Benchmark for YPo (Fm-3m)

Volume. Calculations give 31.78 Å³/atom with r2SCAN+SOC, 32.21 Å³/atom with optPBE-vdW, 31.67 Å³/atom with rev-vdW-DF2, 31.74 Å³/atom with r2SCAN-L, 30.58 Å³/atom with PBEsol+SOC, 31.8 Å³/atom with DFT (r2SCAN), 29.68 Å³/atom with DFT (LDA), 31.35 Å³/atom with HISS, 30.55 Å³/atom with DFT-PBEsol, 31.32 Å³/atom with r2SCAN+rVV10, 31.38 Å³/atom with hybrid DFT (HSE06), 31.12 Å³/atom with optB86b-vdW, 30.67 Å³/atom with OFR2 and 31.74 Å³/atom with SOGGA11. Experiment gives 30.53 Å³/atom (diffraction).

Lattice constant a. Calculations give 6.336 Å with DFT (r2SCAN) and 6.25 Å with DFT-PBEsol. Experiment gives 6.251 Å (X-ray diffraction).